First-principles data

Compound, Symmetry, System, expt., Theory, Remark, Result
Na, Fm-3m, -, "Na (β, bcc, Im-3m): density 0.97 g/cm³ (293 K)", GGA-PBEsol, -, ρ 1.049 g cm⁻³
Pt2GeSi, Pmc21, +2% biaxial strain in the (001) plane, -, PET-OMat-S (machine-learned potential), -, average volume per atom 16.3 Å³/atom
TiZr3O8, I4/mmm, at 2 GPa, -, PET-MAD-S 1.6+D3(BJ) (machine-learned potential), -, average volume per atom 10.4 Å³/atom
ZrO2, P42/nmc, -, volume 11.13 Å³/atom (diffraction), GGA-PBE, -, average volume per atom 11.6 Å³/atom
otavite (CdCO3), -, -, "refractive index 1.607 (calcite type, at 589 nm, along c)", GGA-PBE, -, lowest zone-center optical phonon frequency (negative if imaginary) 94.58 cm-1; mean electronic dielectric constant ε∞ 3.322; static refractive index n(0) averaged over directions 1.823; ne − no -0.254
Ta2Cr3CN4, Amm2, -, -, revPBE, -, N(E) within ~0.2 eV of EF 0.425 states/eV per atom; spin polarisation of the electronic states near the Fermi level 1.92 %; maximum local spin moment 0.397 μ_B
VSSe, -, "2D sheet, biaxial in-plane strain ε = -0.5%", -, PW91, -, net spin moment 0.33 μ_B/atom
ordered AlP0.5As0.5, R3m, +3% (0001) biaxial strain, -, GFN1-xTB (tight binding), -, E_strain 16.27 meV per atom; average in-plane stress (σxx + σyy)/2 (tensile > 0) 3.844 GPa
CsAg3O2, P-3m1, -, -, GLLB-SC, -, computed lowest direct band-gap energy E_dir 2.915 eV
In2O3, P-3m1, -, "In2O3 (cubic, Ia-3): band gap 2.8 eV", HSE06@PBE, -, computed Eg 1.88 eV
Ba3Sn2O7, I4/mmm, -, -, GGA-PBE, -, elastic tensor component C33 195.2 GPa; elastic tensor component C44 53.71 GPa; Poisson's ratio (Hill) 0.261; polycrystalline longitudinal sound velocity 5.368 km/s; aggregate shear-wave velocity VS 3.052 km/s; Debye temperature from elastic constants 401.6 K
ordered Cd1.5Mg0.5SnO4, Pm, -, -, GGA-PBE, -, computed lowest direct band-gap energy E_dir 0.970 eV
Pt8Al2Te, P4/mmm, -, -, GGA-PBEsol, -, formation energy -0.53 eV per atom
Ti3NiSi8, Cmmm, -, -, r²SCAN, -, N(E) within ~0.4 eV of EF 0.411 states/eV per atom
NiSnNb2O8, C2/m, -1% (001) biaxial strain, -, GGA-PBE, -, computed Eg 1.42 eV
Ba2LaNbO6, C2/m, "-3.6% (001) biaxial strain, out-of-plane dimension fixed", -, GGA-PBEsol, -, computed lowest direct band-gap energy E_dir 3.199 eV
SiTe2, I-42d, -, -, rev-vdW-DF2, -, average volume per atom 33.4 Å³/atom
AsSbSeTe2, -, 2D sheet, -, GGA-PBE, -, cell parameter a 4.099 Å; average nearest-neighbor distance ⟨dNN⟩ 2.902 Å; thickness excluding van der Waals radii 6.869 Å; shortest Sb–neighbor distance in the first coordination shell 2.974 Å; longest Sb bond length in the first coordination shell 3.001 Å
VNbC2, P-6m2, "-3% biaxial strain in the (0001) plane, other dimensions held", -, GGA-PBEsol, -, N(E) within ~0.2 eV of EF 0.502 states/eV per atom; avg. Fermi velocity vF 4.107 10⁵ m/s; E_strain 43.48 meV per atom; average in-plane stress (σxx + σyy)/2 (tensile > 0) -24.66 GPa
AuTlO2, R-3m, -, -, GGA-PBE, -, ρ 11.98 g cm⁻³; average nearest-neighbor distance ⟨dNN⟩ 2.409 Å; cell parameter a 3.411 Å
4H-SiC, -, +1.6% (11-20) biaxial strain, unstrained SiC (R3m): volume 10.33 Å³/atom (diffraction), GGA-PBEsol, -, average volume per atom 10.7 Å³/atom
VNiP, F-43m, -, -, GGA-PBEsol, -, N(E) within ~0.2 eV of EF 0.882 states/eV per atom; avg. Fermi velocity vF 1.838 10⁵ m/s; spin polarisation of the electronic states near the Fermi level 57.31 %; shear modulus (VRH average) 38.59 GPa; VRH Young's modulus 108.0 GPa; elastic tensor component C11 221.6 GPa
CsCl-type RuAl, -, -1.5% uniaxial deformation along [001], -, GGA-PBEsol, -, lowest zone-center optical phonon frequency (negative if imaginary) 323.1 cm-1
Fe2CoPd, R3m, -, -, GGA-PBE, -, average volume per atom 12.8 Å³/atom
GeSb2Te4, -, 2D sheet, -, DFT-LDA, doubtful, ionization potential (IP) 4.72 eV
ordered In0.25Ga0.75Sb, Pm, -, -, GGA-PBE, -, formation energy -0.13 eV per atom
YIn2N3, P-3m1, -, -, PET-MAD-S 1.6+D3(BJ) (machine-learned potential), -, lowest zone-center optical phonon frequency (negative if imaginary) 106.5 cm-1
Mg4CrZn9, C2/m, -, -, GGA-PBE, -, average volume per atom 17.2 Å³/atom
Sr2HfMnO6, P4/mmm, -, -, PW91, not the ground state; doubtful, N(E) within ~0.2 eV of EF 0.103 states/eV per atom; spin polarisation of the electronic states near the Fermi level 90.86 %
AsSbSe3, -, 2D sheet, -, GGA-PBEsol, without LO-TO splitting, highest Γ-point phonon frequency 234 cm-1
La2FeAlO6, P4/mmm, -, -, rev-vdW-DF2, doubtful: it includes the strain energy of another functional's geometry, formation energy -3.09 eV per atom
ordered Mg0.5Zn0.5O, P3m1, -, -, DFT-LDA, doubtful: it includes the strain energy of another functional's geometry, formation energy -2.17 eV per atom